We ran SCAN on AlCuZr2 (No. 47) and found that its volume is 18 Å³ per atom. We ran HSE12 on AuCu5Pt2 (No. 139) and found that its volume is 14 Å³ per atom. We ran GGA-PBEsol on CsH2I4Rb (No. 97) and found that its volume is 39 Å³ per atom. We ran DFT-LDA on Cu3Au-type Ni3Sn and found that its volume is 12 Å³ per atom. In experiments on Ni3Sn (Pm-3m), the volume is 13.03 Å³/atom (diffraction). We ran HSE on AsGa2In2P3 (No. 42) and found that its volume is 24 Å³ per atom. When sulfurous anhydride (No. 1) is calculated with PET-MAD-S 1.6+D3(BJ) (machine-learned potential), the volume is 18 Å³ per atom. As measured, SO2 (Aea2) has a volume of 18.45 Å³/atom (143 K, diffraction). When BrCl4Cs2ITh (No. 8) is calculated with r²SCAN, the volume is 38 Å³ per atom. We ran r2SCAN+D3(BJ) on Br6Cu2Th (No. 162) and found that its volume is 28 Å³ per atom. We ran HSE on CdHfO3 (R-3) (+2.4% biaxial strain in the (10-10) plane) and found that its volume is 14 Å³ per atom. We ran N12 on Mg2CdZnO4 (R-3m) and found that its volume is 10 Å³ per atom. When N3WY (No. 161) (at 10 GPa) is calculated with TM, the volume is 12 Å³ per atom. We ran r²SCAN on AlAs2Ga3N2 (No. 156) and found that its volume is 17 Å³ per atom. When Al2LiLu3 (No. 123) is calculated with PET-MAD-S 1.6 (machine-learned potential), the volume is 22 Å³ per atom. When Ga2Ni4YZr (No. 187) is calculated with DFT-LDA, the volume is 15 Å³ per atom. We ran r²SCAN on Ni2PtAl3 (Cmmm) and found that its volume is 13 Å³ per atom. We ran GGA-PBEsol on Ge2Ir (No. 58) and found that its volume is 17 Å³ per atom. When AlC2W2 (No. 71) is calculated with GGA-PBEsol, the volume is 11 Å³ per atom. We ran r²SCAN on C2SiTi (No. 115) (+2.4% uniaxial strain along [100]) and found that its volume is 12 Å³ per atom. We ran GGA-PBEsol on Ba2FHI2 (No. 115) (+0.8% uniaxial strain along [110]) and found that its volume is 28 Å³ per atom. When Hg3ZnTe4 (Amm2) is calculated with DFT-LDA, the volume is 32 Å³ per atom. When Ba4C2CuLiO10 (No. 121) (+1.5% uniaxial strain along [100]) is calculated with PET-OMAD-S+D3(BJ) (machine-learned potential), the volume is 14 Å³ per atom. When BaScHg2Al2 (P-3m1) is calculated with SCAN, the volume is 25 Å³ per atom. We ran MACE-MPA-0+D3(BJ) (machine-learned potential) on SrGeP2O8 (C2/m) (+0.5% uniaxial strain along [010]) and found that its volume is 12 Å³ per atom. Measurements on unstrained SrGeP2O8 (C2/c) find a volume of 12.17 Å³/atom (293 K, diffraction). When barium carbonate (No. 160) (-0.5% biaxial strain in the (0001) plane) is calculated with HSEsol, the volume is 15 Å³ per atom. Experimentally, unstrained BaCO3 (Pnma) has a volume of 15.22 Å³/atom (diffraction). We ran r²SCAN on NSc2TiZn (No. 123) and found that its volume is 16 Å³ per atom. We ran r²SCAN on Al5N2As3 (Cm) and found that its volume is 17 Å³ per atom. We ran GGA-PBEsol on lanthanum orthotantalate (No. 88) (at 1.5 GPa) and found that its volume is 14 Å³ per atom. Experimentally, LaTaO4 (Cmc21) at ambient pressure has a volume of 13.72 Å³/atom (diffraction). When Sn5Ge4Si3 (P3m1) is calculated with GGA-PBEsol, the volume is 27 Å³ per atom. When KCl2 (C2/m) is calculated with r²SCAN, the volume is 32 Å³ per atom. We ran GGA-PBEsol on H6LiRuTl (No. 149) and found that its volume is 10 Å³ per atom. When Cu2In4Ni (No. 166) (+2% biaxial strain in the (0001) plane) is calculated with AM05, the volume is 19 Å³ per atom. We ran GGA-PBEsol on β-molybdenum digermanide and found that its volume is 15 Å³ per atom. Measurements on MoGe2 (Pnma) find a volume of 15.65 Å³/atom (diffraction).